Simulation summary

Crystal  Space group  System  Functional  Remark  Result  measured
Nb2GaC (niobium gallium carbide)  R3m, #160  -  DFT (PBEsol)  -  D(E) averaged from about 0.4 eV below to about 0.4 eV above EF 0.361 states/eV per atom  -
ordered Cd0.75Hg0.25S  Pm-3m, #221  -  r2SCAN+rVV10  -  D(E) averaged from about 0.4 eV below to about 0.4 eV above EF 0.124 states/eV per atom  -
Li2Ga2SeS3  C2  -  HSE06 hybrid DFT  -  average volume per atom 20.8 Å^3/atom  -
ordered Cd0.875Zn0.125Se0.625Te0.375  Pm, #6  substitutional phosphorus on the selenium site (site 2 of 5), 1 in every 10 substituted  r2SCAN+rVV10  doubtful: it includes the strain energy of another functional's geometry  substitution energy 2.04 eV  -
Sc2AsSe  P63/mmc  -  DFT (PBEsol)  -  D(E) averaged from about 0.4 eV below to about 0.4 eV above EF 0.411 states/eV per atom  -
La2Au3Cu  Pmm2, #25  substitutional platinum on the gold site (next to 3 Au), 1 in every 12 substituted  WC  doubtful: it includes the strain energy of another functional's geometry  substitution energy -0.30 eV  -
In8P7N  P3m1, #156  -  r2SCAN meta-GGA  -  average volume per atom 24.2 Å^3/atom  -
LiLa2TaO6  R-3, #148  (11-20) face, 8.5 Å slab  r2SCAN meta-GGA  doubtful: it includes the strain energy of another functional's geometry  specific surface energy 1.07 J/m2  -
RbKMgH4  I4mm, #107  (100) face, 4.1 Å slab  DFT (PBEsol)  -  specific surface energy 0.32 J/m2  -
PdCu5Zn6  Cmmm, #65  (010) face, 5.7 Å slab  HSE06 hybrid DFT  -  D(E) averaged from about 0.2 eV below to about 0.2 eV above EF 0.277 states/eV per atom  -
B2 ruthenium monosilicide  -  substitutional gold on the silicon site, 1 in every 16 substituted  r2SCAN meta-GGA  -  D(E) averaged from about 0.4 eV below to about 0.4 eV above EF 0.221 states/eV per atom  -
TeAsCl  P63mc, #186  2D sheet, 1-layer  mBEEF  -  electron effective mass 0.18 m_0  -
Ti2SnO6  P-31m, #162  -  rigid-ion Morse (force field)  -  bulk modulus 211 GPa  -
VCr  Cmmm, #65  (010) face, 10.4 Å slab  DFT (PBEsol)  -  D(E) averaged from about 0.2 eV below to about 0.2 eV above EF 0.972 states/eV per atom  -
YSc2Pt9  P4/mmm, #123  neutral platinum-site vacancy (site 3 of 4), 24 atoms per supercell  r2SCAN meta-GGA  -  mean radial shift ⟨Δr⟩ of the defect's first neighbours (negative if inward) -0.019 Å; maximum host-atom displacement 0.037 Å  -
ordered Ta0.5Nb0.5VO5  P1, #1  neutral oxygen-site vacancy (site 7 of 10), 28 atoms per supercell  r2SCAN meta-GGA  -  net magnetic moment of the simulation cell (spin only) 2 μB; maximum local spin moment 0.756 μB  -
Ag9Cu3Sn4  Pm, #6  -  r2SCAN meta-GGA  -  a 5.985 Å; length of lattice vector b 4.659 Å; c-axis lattice parameter 10.16 Å  -
monoclinic V6C5  C2/m, #12  (110) face, 8.4 Å slab  vdW-DF2  -  D(E) averaged from about 0.2 eV below to about 0.2 eV above EF 0.715 states/eV per atom  -
Rb2Cd2OSe2  C2/m, #12  neutral cadmium-site vacancy, 28 atoms per supercell  vdW-DF-cx  doubtful: the moment doesn't fit the electron count, so bands are partly filled on this k-mesh  calculated largest energy gap near the Fermi level 1.550 eV; calculated energy gap between occupied and unoccupied states 0.000 eV  -
HfZr4Ag  P4/mmm  (110) surface, 4.4 Å film  HSE06 hybrid DFT  -  calculated band gap 0.00 eV  -
L12 Fe3Pt  -  -  DFT-LDA  -  D(E) averaged from about 0.4 eV below to about 0.4 eV above EF 1.473 states/eV per atom; spin polarization near EF -8.75 %; maximum local spin moment 2.412 μB  ordered moment 2.7 μB (for Fe)
Mo2CoB2  Immm, #71  (100) face, 7.9 Å slab  HSE06 hybrid DFT  doubtful: the cells may differ in a second way, such as a distortion that only some of them made, so their differences needn't come from the stated change  D(E) averaged from about 0.2 eV below to about 0.2 eV above EF 0.491 states/eV per atom  -
TiCoPtGa  -  (100) thin film, thickness ~10 Å, Al replacing the outermost Ga atoms  BEEF-vdW  -  electron work function 4.43 eV  -
In4GaP2As3  C2  (100) surface, 14.0 Å film  HISS  -  calculated band gap 1.63 eV  -
Nb2WVS8  Pmm2, #25  neutral niobium-site vacancy (site 2 of 2), 24 atoms per supercell, pure elements as reference  PET-OMat-S (machine-learned potential)  doubtful: it includes the strain energy of another functional's geometry  formation energy 4.92 eV  -
TaPd12Sn3  P4/mmm  Ga substituting for Sn (site 2 of 2), 1 in 6  r2SCAN+SOC  doubtful: it includes the strain energy of another functional's geometry  substitution energy -0.16 eV  -
PtNi2  C2/m  -  r2SCAN meta-GGA  -  D(E) averaged from about 0.2 eV below to about 0.2 eV above EF 1.169 states/eV per atom; spin polarization near EF -73.15 %; maximum local spin moment 0.899 μB  -
CsTl2NbTe4  I-42m, #121  (100) face, 12.3 Å slab  DFT (PBEsol)  -  conduction band minimum below the vacuum level 4.03 eV  -
CdZn2Te3  Cmc21  (100) surface, 13.1 Å film  GAM  doubtful: it includes the strain energy of another functional's geometry  specific surface energy 0.14 J/m2  -
HfSn2PtS8  P3m1, #156  substitutional bromine on the sulfur site (site 6 of 8), 1 in every 24 substituted  r2SCAN+rVV10  doubtful  substitution energy 0.30 eV  -
Pb7SnSe8  P-1, #2  neutral selenium-site vacancy (site 3 of 4), 32 atoms per supercell  optB86b-vdW  -  calculated energy gap between occupied and unoccupied states 0.000 eV  -
As3Se2  R-3m, #166  substitutional phosphorus on the arsenic site (3-fold site), 1 in every 21 substituted  PET-MAD-S 1.6 (machine-learned potential)  doubtful: it includes the strain energy of another functional's geometry  substitution energy 0.13 eV  -